First-principles data

crystal	symmetry	case	observed	theory	remark	result
B6N3P2As	P3m1	neutral vacancy on the nitrogen sublattice (site 3 of 3), 48-atom cell	-	GFN1-xTB (tight binding)	-	D(E) averaged from about 0.4 eV below to about 0.4 eV above E_F 0.078 states/eV per atom
Co2PtNi3Al6(100) slab	P2/m	6.1 Å film	-	r²SCAN	-	average nearest-neighbor distance ⟨d_NN⟩ 2.473 angstrom; vertical distance between the film's topmost and bottommost nuclei 4.438 angstrom; closest atom–atom distance 2.430 angstrom
PdNi4Cu4	I4/mmm	(100) surface, 7.6 Å film	-	HSE	-	calculated band-gap energy 0.00 eV
PtCu3	I4/mmm	-	PtCu3 (Pm-3m): formation enthalpy -43.19 kJ/mol, or -0.1119 eV/atom (powder, direct synthesis calorimetry)	WC	doubtful: it includes the strain energy of another functional's geometry	formation energy from the elements -0.11 eV atom⁻¹
NbW4Mo5	P4/mmm	-	-	r²SCAN	-	lattice parameter a 3.168 angstrom; unit-cell edge length c 15.89 angstrom
Cu2CdSnTe4	I-42m	Mo substituting for Cd, 1 in 4	-	N12	doubtful: the moment doesn't fit the electron count, so bands are partly filled on this k-mesh	total magnetic moment per cell 1.119 μ_B; highest spin moment of any atom 0.784 μ_B
Mg4Nb2O9	P-3c1	-	-	HSE	-	calculated band-gap energy 5.38 eV
Pt4Ni5(110) slab	C2/m	6.7 Å film	-	GGA-PBEsol	-	vacuum work function 5.29 eV
Sr2Ag4Zn3In	C222	mercury on the zinc site (8-fold site), 1 in 9	-	r²SCAN	-	lattice parameter a 6.368 angstrom; unit-cell parameter b 6.392 angstrom; unit-cell edge length c 11.20 angstrom; ⟨d⟩ from the doped site to its 8 NNs 3.078 angstrom; relative variation of the volume per atom 1.078 %
HfPdCu	P4/mmm	-	-	HSE	doubtful: it includes the strain energy of another functional's geometry	formation energy from the elements -0.61 eV atom⁻¹
KAg2SbSe4(100) slab	I-42m	14.0 Å film	-	GGA-PBEsol	-	ionization potential 4.61 eV
SrWO4	C2/c	-	-	CAM-B3LYP	-	calculated maximum gap around the Fermi energy 9.263 eV; calculated energy of the lowest unoccupied state relative to the highest occupied state 9.263 eV